Computed values

MgMnF4 (Cmmm), on the lattice of MgCoF4 by HSE06 → calculated E_g 4.97 eV
AlB2-type lutetium diboride by CHGNet 0.3.0 (machine-learned potential) (remark: without LO-TO splitting) → ω_max(Γ) 459 1/cm
TaNBr (Cmmm, #65) by PBEsol → electronic DOS in a window of about ±0.2 eV centered on the Fermi energy 0.449 states/eV per atom
TiB12C2 (R-3m) by PET-OMAD-S (machine-learned potential) → Voigt–Reuss–Hill shear modulus 160.6 GPa, isotropic Young's modulus in the Voigt–Reuss–Hill (VRH) scheme 383.4 GPa, elastic constant C11 448.5 GPa, elastic constant C12 151.4 GPa, elastic constant C13 48.99 GPa, elastic constant C33 486.0 GPa
TiZrO4 (Cmmm), at 5 GPa by GW (G0W0@PBE) → calculated minimum direct energy gap 3.838 eV [observed: TiZrO4 (alloy, Pbcn) at ambient pressure: band gap = 3.65 eV (diffuse reflectance at room temperature)]
BiSbSe3, sheet, +2% biaxial strain in its plane by HSE06 → calculated E_g 0.98 eV
InAlO3 (R32, #155) by r2SCAN → lowest q = 0 optical phonon frequency ν_opt (minus sign if imaginary) 155.1 1/cm
FeCo5 (Cm, #8), +5.4% shear strain between [001] and [010] by EAM (force field) → energy relative to the unstrained structure 4.807 meV atom⁻¹, τ_shear 2.551 GPa
BAlSbAs (P1, #1) by PBEsol → density 4.753 g/cc, average nearest-neighbor distance 2.233 Å, cell parameter a 7.366 Å, lattice constant b 7.517 Å, cell parameter along the c axis 7.711 Å
AuFeOS (Cmme, #67) by LDA → net magnetization 0.00 Bohr magnetons per atom
In2GaSbN4 (Cm), on the lattice of In2GaAlN4 by PBE → average nearest-neighbor distance 2.018 Å, mean bond length between the Sb site and its 4 nearest neighbours 2.276 Å
Y3ScCu4 (Im-3m), +3% biaxial strain in the (001) plane by PBE → density 5.629 g/cc, average nearest-neighbor distance 3.006 Å, shortest Y–neighbor distance in the first coordination shell 3.006 Å, maximum first-shell bond length around yttrium 3.006 Å, out-of-plane strain ε_⊥ for the (001) orientation -2.552 %
TiMo (Cmmm, #65) by PBE (remark: without LO-TO splitting) → ω_max(Γ) 226 1/cm
Sc5In2N7 (C2/m, #12), C2/m order with 48% unlike pairs by PET-OMat-S (machine-learned potential) → ΔH_f -1.30 eV atom⁻¹
CoAgSi2 (Pmc21), -1% biaxial strain in the (100) plane by revPBE → electronic DOS in a window of about ±0.2 eV centered on the Fermi energy 0.363 states/eV per atom
Sc2O2Se (I4/mmm) by LDA → atomic volume 14.0 Å^3/atom
CuAuSn8 (C222, #21) by SevenNet-0 (machine-learned potential) → lowest q = 0 optical phonon frequency ν_opt (minus sign if imaginary) 20.04 1/cm
SrPbZr2O6 (Pmm2, #25) by PBE → ΔH_f -2.88 eV atom⁻¹
TiSnF8, free-standing 2D crystal, +1% biaxial strain in its plane by LAK → valence band maximum below the vacuum level 11.28 eV
Zn5S3SeTe (R3m, #160) by Stillinger-Weber (force field) → bulk modulus B 99 GPa
GeSSe (P3m1, #156) by r²SCAN+D3(BJ) → atomic volume 21.2 Å^3/atom
hexagonal lanthanum sesquioxide (P-3m1, #164) by PET-OMat-S+D3(BJ) (machine-learned potential) → lowest q = 0 optical phonon frequency ν_opt (minus sign if imaginary) 100.6 1/cm
Co7Cu3 (Amm2, #38) by MEAM (force field) → bulk modulus B 188 GPa
Ag3Au5 (I4/mmm, #139), +1% biaxial strain in the (110) plane by PBE → energy relative to the unstrained structure 1.031 meV atom⁻¹, ⟨σ_∥⟩ (tension positive) 0.846 GPa